Simulation summary

[PET-OMAD-S (machine-learned potential)] Mg3Zn3Se4Te2 (space group P3m1) (remark: without LO-TO splitting): highest phonon wavenumber at q = 0 (without LO–TO splitting) = 299 1/cm
[OFR2] K2TiFCl4 (space group P4/mmm) (remark: doubtful: it includes the strain energy of another functional's geometry): formation energy per atom = -2.2 eV per atom
[DFT-HSE06] wurtzite beryllia, -2.4% uniaxial strain along [1-100]: electron effective mass = 0.59 mₑ
[DFT-r2SCAN] EuAg2Si2 (space group I4/mmm), -1.6% biaxial strain in the (110) plane: near-Fermi-level density of states (DOS, window half-width ≈ 0.2 eV) = 0.919 states/eV per atom, spin polarization around the Fermi energy = 71.85 %, largest local spin magnetic moment μ_spin = 6.409 Bohr magnetons
[HSE06+D3] S (sulphur) (space group Cmcm), at 6 GPa: calculated smallest direct gap = 1.484 eV, directional harmonic mean hole mass ⟨1/m_h*⟩⁻¹ = 0.394 mₑ
[DFT-PBEsol] PbVO3 (space group P4/mmm): formation energy per atom = -2.0 eV per atom
[PBEsol+SOC] Cu2MnSiSSe3 (space group Cm): magnetization M = 0.6 μB per atom
[PET-MAD-S 1.6 (machine-learned potential)] Pd6AuCu (space group P4/mmm): polycrystalline shear modulus in the Voigt-Reuss-Hill approximation = 43.27 GPa, Hill-averaged Young's modulus = 119.1 GPa, elastic stiffness coefficient c11 = 193.7 GPa, elastic stiffness coefficient c12 = 143.5 GPa, elastic stiffness coefficient c13 = 144.0 GPa, elastic stiffness coefficient c33 = 197.6 GPa
[DFT-r2SCAN] La2Co17 (space group R-3m) (remark: doubtful: it includes the strain energy of another functional's geometry): formation energy per atom = 0.0 eV per atom
[SevenNet-l3i5 (machine-learned potential)] HfZrTi2V2Ru2 (space group P-4m2) (remark: not the ground state): elastic stiffness coefficient c11 = 171.1 GPa, elastic stiffness coefficient c12 = 177.9 GPa, elastic stiffness coefficient c13 = 141.7 GPa, elastic stiffness coefficient c33 = 203.9 GPa, elastic stiffness coefficient c44 = -7.26 GPa
[DFT-r2SCAN] RbMg4PAs2 (space group P4/mmm): volume per atom = 25 A^3/atom
[LAK] C18H10Cl2O2S2 (space group P-1), -2.4% uniaxial strain along [100] (remark: doubtful): electron effective mass = 6.50 mₑ
[DFT-r2SCAN] In2SbTe3 (space group P-3m1) (remark: doubtful: it includes the strain energy of another functional's geometry): formation energy per atom = -0.3 eV per atom
[vdW-DF] Cd5SSeTe3 (space group R3m), R3m order with 7% unlike pairs (remark: doubtful: it includes the strain energy of another functional's geometry): energy relative to the R3m ordering with 14% unlike pairs = -0.003 meV/atom
[DFT-r2SCAN] Ni6In2Sn4BiSb (space group P1): formation energy per atom = -0.1 eV per atom
[GFN1-xTB (tight binding)] 1T-titanium(IV) sulfide, -2% uniaxial strain along [0001] (remark: doubtful: it relaxed to a cell whose proportions differ from the given one's by over 8%): volume per atom = 17 A^3/atom; vs experiment: unstrained TiS2 (P-3m1): volume 19.14 Å³/atom (diffraction)
[DFT-PBEsol] Fe3Ir (space group P4/mmm): longitudinal sound speed in the polycrystalline material = 5.445 km/s, aggregate shear-wave velocity V_S = 2.889 km/s, θ_D from the mean sound velocity = 416.9 K
[SCAN] C12H10Cl2HgN2O4 (space group P-1), at 0.5 GPa: calculated smallest direct gap = 2.494 eV
[TM] Sc3CoCu2 (space group P4/mmm): magnetization M = 0.1 μB per atom
[r2SCAN+D3(BJ)] WCl6 (tungsten hexachloride) (space group R-3), +6.75% shear strain between [1-100] and [11-20] (remark: doubtful): electron effective mass = 1.30 mₑ
[LDA+SOC] CsVCl6 (space group R-3m): electron effective mass = 0.66 mₑ
[HSE06+D3(BJ)] C14H4S12 (space group P-1), -2% biaxial strain in the (001) plane: calculated VBM–CBM gap = 2.0 eV
[PBEsol+DMFT] HfPtNi4 (space group F-43m): largest lasting magnetic moment of any d shell in the paramagnetic regime = 0.142 Bohr magnetons, largest instantaneous d-electron local moment = 1.026 Bohr magnetons, quasiparticle mass enhancement = 1.537
[DFT-PBEsol] Al3B2As5 (space group I-4m2): directional harmonic mean hole mass ⟨1/m_h*⟩⁻¹ = 0.256 mₑ